Simulation summary

We ran r2SCAN on PbFCl-type strontium fluoride chloride and found that its mean atomic volume is 19.8 A^3/atom. In experiments on SrClF (P4/nmm), the volume is 19.74 Å³/atom (diffraction). When Pb₂Mn₂CrO₉ (P-1, no. 2) is calculated with r2SCAN+U, the mean atomic volume is 13.1 A^3/atom. As measured, it has a volume of 12.99 Å³/atom (diffraction). We ran r2SCAN on Fe₄Ni₅Zn (C2/m, no. 12) and found that its mean atomic volume is 11.3 A^3/atom. When ZnHfO3 (R3c) is calculated with r2SCAN, the mean atomic volume is 11.5 A^3/atom. We ran r2SCAN+rVV10 on La₂Ni₂Cu (Immm, no. 71) and found that its mean atomic volume is 19.2 A^3/atom. When Hf₄AlAs (I422, no. 97) is calculated with r2SCAN, the mean atomic volume is 19.4 A^3/atom. We ran r2SCAN+rVV10 on Zr2Ge (I4/mcm) and found that its mean atomic volume is 19.9 A^3/atom. We ran HSE06 on CuGa₅Te₈ (P-42m, no. 111) and found that its mean atomic volume is 30.4 A^3/atom. We ran r2SCAN on MnRh36Sn23 (R3) (no spin) and found that its mean atomic volume is 17.6 A^3/atom. We ran r2SCAN on Zr₄Ga₃Ge (Pmm2, no. 25) and found that its mean atomic volume is 19.1 A^3/atom. When Ba₂GaN (Pnma, no. 62) is calculated with r2SCAN, the mean atomic volume is 29.0 A^3/atom. When CdBi₂ (Pnnm, no. 58) is calculated with r2SCAN+rVV10, the mean atomic volume is 30.5 A^3/atom.